First-principles data

[HISS] orthorhombic zirconium molybdenum silicide ZrMoSi (space group Pnma, #62), (100) surface plane, 13.9 Å thin film: computed band gap E_g = 0.0 eV
[PBEsol+D3(BJ)] tetragonal copper aluminum selenide CuAlSe₂ (space group P4₂/m, #84): computed band gap E_g = 2.4 eV; vs lab value: CuAlSe2 (chalcopyrite, I-42d): band gap 2.65 eV (110 K)
[DD-RSH-CAM+SOC] tetragonal RbBrF (space group I4/mmm, #139): computed band gap E_g = 5.8 eV
[vdW-DF2] orthorhombic intermetallic Fe₅CoPt₄ (space group Pmmm, #47), (110) surface plane, 8.6 Å thin film: computed band gap E_g = 0.0 eV
[DFT-r2SCAN] AuCu3-type TmPt₃, (111) surface plane, 4.7 Å thin film: computed band gap E_g = 0.0 eV
[r2SCAN+SOC] SmScSi (space group I4/mmm): computed band gap E_g = 0.0 eV
[DFT-HSE06] orthorhombic hafnium vanadium oxide HfVO₄ (space group Pmc2₁, #26): computed band gap E_g = 2.3 eV
[r2SCAN+rVV10] cubic intermetallic V₂WFe (space group Fm3̄m, #225), (110) surface plane, 6.2 Å thin film (remark: doubtful): computed band gap E_g = 0.0 eV
[HSE03+SOC] tetragonal barium magnesium germanide BaMg₂Ge₂ (space group I4/mmm, #139): computed band gap E_g = 0.0 eV
[DFT-HSE06] tetragonal intermetallic Zr₂PtNi₂ (space group P4/mbm, #127): computed band gap E_g = 0.0 eV
[DFT-HSE06] orthorhombic BaInAgSSe₂ (space group Cmcm, #63): computed band gap E_g = 1.0 eV
[DFT (LDA)] monoclinic ordered CdS₀.₄Se₀.₆ (space group C2, #5), (100) surface plane, 14.2 Å thin film: computed band gap E_g = 0.6 eV
[DFT-HSE06] Y5ZrN6 (space group C2/m): computed band gap E_g = 0.0 eV
[HSE12s] monoclinic yttrium iron carbide Y₂FeC₂ (space group C2/m, #12), (001) surface plane, 22.5 Å thin film: computed band gap E_g = 0.0 eV
[r2SCAN+D3(BJ)] cubic magnesium beryllium carbide MgBeC (space group F4̄3m, #216): computed band gap E_g = 1.3 eV
[HSE12] orthorhombic Al₅PAsSb₃ (space group Imm2, #44), (010) surface plane, 8.4 Å thin film: computed band gap E_g = 1.4 eV
[DFT-HSE06] monoclinic intermetallic IrNiCu₅ (space group Cm, #8): computed band gap E_g = 0.0 eV
[HISS] tetragonal intermetallic CoNi₄ (space group I4/m, #87): computed band gap E_g = 0.0 eV
[PBEsol+DMFT] cubic intermetallic TaFe (space group Pm3̄m, #221): computed band gap E_g = 0.0 eV
[HISS] Cu2O3 (space group Fdd2), (010) surface, 5.9 Å film: computed band gap E_g = 2.0 eV
[DFT-HSE06] intermetallic HgTl, film with its surfaces parallel to the (110) planes, thickness ≈ 11 Å, Zn substituted for the outermost Hg: computed band gap E_g = 0.0 eV
[PBEsol+DMFT] hexagonal Co (space group P6/mmm, #191): computed band gap E_g = 0.0 eV; vs lab value: Co (P63/mmc): band gap 0 eV (a metal, no gap)
[DFT-HSE06] RhCuSe4 (space group P2/m), (100) surface, 4.8 Å film: computed band gap E_g = 0.0 eV
[DFT-PBEsol] monoclinic intermetallic Fe₄Pt₃Pd₂ (space group C2/m, #12): computed band gap E_g = 0.0 eV
[r2SCAN+D3(BJ)-ATM] MgSc2Ge2 (space group P4/mbm), (101) surface, 12.0 Å film: computed band gap E_g = 0.0 eV
[DFT-PBEsol] tetragonal intermetallic PdAuIn₂ (space group P4/mmm, #123): computed band gap E_g = 0.0 eV
[DFT-HSE06] Sr₂NF, film with its surfaces parallel to the (001) planes, around 13 Å in thickness: computed band gap E_g = 1.7 eV
[HSEsol] indium telluride In₂Te, film with its surfaces parallel to the (100) planes, thickness ≈ 9 Å, Au substituted for the outermost In: computed band gap E_g = 0.0 eV
[vdW-DF2] orthorhombic niobium cobalt arsenide NbCoAs (space group Pnma, #62), (010) surface plane, 5.6 Å thin film: computed band gap E_g = 0.0 eV
[DFT-HSE06] trigonal magnesium cadmium selenide MgCd₂Se₃ (space group P3̄m1, #164): computed band gap E_g = 1.0 eV
[DFT-HSE06] orthorhombic palladium fluoride PdF₄ (space group Fdd2, #43), (100) surface plane, 6.9 Å thin film: computed band gap E_g = 1.5 eV
[DFT-HSE06] MgZr2Pt (space group P4mm), (110) surface, 11.7 Å film: computed band gap E_g = 0.0 eV